Calculated properties

Task: estimate the r2SCAN result for Ag₃TiF₇ (space group R3m) (under uniaxial strain of +1% in the [112̄0] direction) (remark: without LO-TO splitting).
Answer: highest zone-center phonon 547 cm-1

Q: What does HSE06 give for WCo₃Al₂ (space group P4/mmm) ((001) in-plane biaxial strain of +0.75%) (remark: without LO-TO splitting)?
A: The highest zone-center phonon is 428 cm-1.

Task: estimate the PBEsol result for Ag2AsS3 (space group Imm2) (-1.5% biaxial strain in the (100) plane) (remark: without LO-TO splitting).
Answer: highest zone-center phonon 369 cm-1

Q: What does PET-OMat-S (machine-learned potential) give for Ag₃SbO₄ (space group P4̄3n) (under uniaxial strain of +1% in the [110] direction) (remark: without LO-TO splitting)?
A: The highest zone-center phonon is 644 cm-1.

Task: estimate the r2SCAN result for Hf₄Si₃Ge (space group Pm) (at the lattice parameters of Pt₄Si₃Ge) (remark: without LO-TO splitting).
Answer: highest zone-center phonon 513 cm-1

Q: What does MACE-MPA-0+D3(BJ) (machine-learned potential) give for InCl₃ (space group R3̄) (external pressure of 3 GPa) (remark: without LO-TO splitting)?
A: The highest zone-center phonon is 298 cm-1.

Q: What does PET-OMAD-S (machine-learned potential) give for V3Cr2W7 (space group Immm) (+3.6% biaxial strain in the (100) plane) (remark: without LO-TO splitting)?
A: The highest zone-center phonon is 281 cm-1.

Task: estimate the r2SCAN result for RbLiS (space group F4̄3m) (remark: without LO-TO splitting).
Answer: highest zone-center phonon 190 cm-1

Task: estimate the PET-OMat-S+D3(BJ) (machine-learned potential) result for MgScNS (space group P4/mmm) (remark: without LO-TO splitting).
Answer: highest zone-center phonon 472 cm-1

Q: What does SevenNet-l3i5+D3(BJ) (machine-learned potential) give for MgBi₂Te₄ (space group R3̄m) (under +1.2% shear between [0001] and [11̄00]) (remark: without LO-TO splitting)?
A: The highest zone-center phonon is 186 cm-1.

Q: What does HSE06 give for YScCu₂Ga₂ (space group P3̄m1) (external pressure of 9 GPa) (remark: without LO-TO splitting)?
A: The highest zone-center phonon is 266 cm-1.

Task: estimate the PET-OMat-S (machine-learned potential) result for Na₄H₂O₂BrCl (space group Pm) (under uniaxial strain of -3% in the [010] direction) (remark: without LO-TO splitting).
Answer: highest zone-center phonon 3676 cm-1

Q: What does PBEsol give for YSc₂InN₄ (space group Pmmm) (remark: without LO-TO splitting)?
A: The highest zone-center phonon is 606 cm-1.

Q: What does PBEsol give for Mg₂HgZnTe₄ (space group Pmm2) ((100) in-plane biaxial strain of +1.6%) (remark: without LO-TO splitting)?
A: The highest zone-center phonon is 256 cm-1.

Q: What does rVV10 give for Ti₂Sn₃S₁₀ (space group P3̄m1) (at the lattice parameters of Hf₂Sn₃S₁₀) (remark: without LO-TO splitting)?
A: The highest zone-center phonon is 335 cm-1.

Task: estimate the PBEsol result for Hf₂C (space group P3̄1m) (remark: without LO-TO splitting).
Answer: highest zone-center phonon 577 cm-1

Task: estimate the EAM (force field) result for B2 CoAl (space group Pm3̄m) ((111) in-plane biaxial strain of +3%) (remark: without LO-TO splitting).
Answer: highest zone-center phonon 306 cm-1

Q: What does r2SCAN give for Nb3Zn2In (space group P4/mmm) (remark: without LO-TO splitting)?
A: The highest zone-center phonon is 243 cm-1.

Task: estimate the PBEsol result for Ca₂AuO₂Br (space group R3̄m) ((0001) in-plane biaxial strain of -1.5%) (remark: without LO-TO splitting).
Answer: highest zone-center phonon 603 cm-1

Q: What does MACE-MPA-0 (machine-learned potential) give for VRuNi₂ (space group P4/mmm) (remark: without LO-TO splitting)?
A: The highest zone-center phonon is 233 cm-1.

Task: estimate the MACE-MPA-0+D3(BJ) (machine-learned potential) result for Zn₃PCl₂I (space group Pm) (remark: without LO-TO splitting).
Answer: highest zone-center phonon 354 cm-1

Q: What does r2SCAN give for CdAs₂ (space group I4₁22) (remark: without LO-TO splitting)?
A: The highest zone-center phonon is 255 cm-1.

Q: What does MACE-MPA-0 (machine-learned potential) give for CaCo₂SiSb (space group I4mm) (remark: without LO-TO splitting)?
A: The highest zone-center phonon is 330 cm-1.

Task: estimate the r2SCAN result for LiC₂Se₂ (space group C2/m) (remark: without LO-TO splitting).
Answer: highest zone-center phonon 1436 cm-1

Task: estimate the HSE06 result for Fe₇Co (space group Im3̄m) (remark: without LO-TO splitting).
Answer: highest zone-center phonon 304 cm-1

Q: What does PBEsol give for InGa₂Al₂P₅ (space group R3m) (remark: without LO-TO splitting)?
A: The highest zone-center phonon is 452 cm-1.

Task: estimate the r2SCAN result for Ge₃PO₄F₃ (space group P1) (remark: without LO-TO splitting).
Answer: highest zone-center phonon 1061 cm-1

Task: estimate the PBEsol result for AgGa₄AlTe₈ (space group P4̄2m) (remark: without LO-TO splitting).
Answer: highest zone-center phonon 310 cm-1

Task: estimate the r²SCAN+rVV10 result for ZrS₂ (space group R3̄m) (at the lattice parameters of ZrSe₂) (remark: without LO-TO splitting).
Answer: highest zone-center phonon 306 cm-1
When unstrained ZrS2 (P-3m1) is measured, the highest zone-centre phonon is 335 cm⁻¹ (Raman at room temperature).

Q: What does HSE06+D3 give for InSiTe₃ (space group P3̄1m) (under uniaxial strain of -2.4% in the [11̄00] direction) (remark: without LO-TO splitting)?
A: The highest zone-center phonon is 501 cm-1.

Q: What does LDA give for ZrN (space group P6̄2m) (remark: without LO-TO splitting)?
A: The highest zone-center phonon is 692 cm-1.

Task: estimate the r2SCAN result for Ba2SnO4 (space group Pbam) (remark: without LO-TO splitting).
Answer: highest zone-center phonon 585 cm-1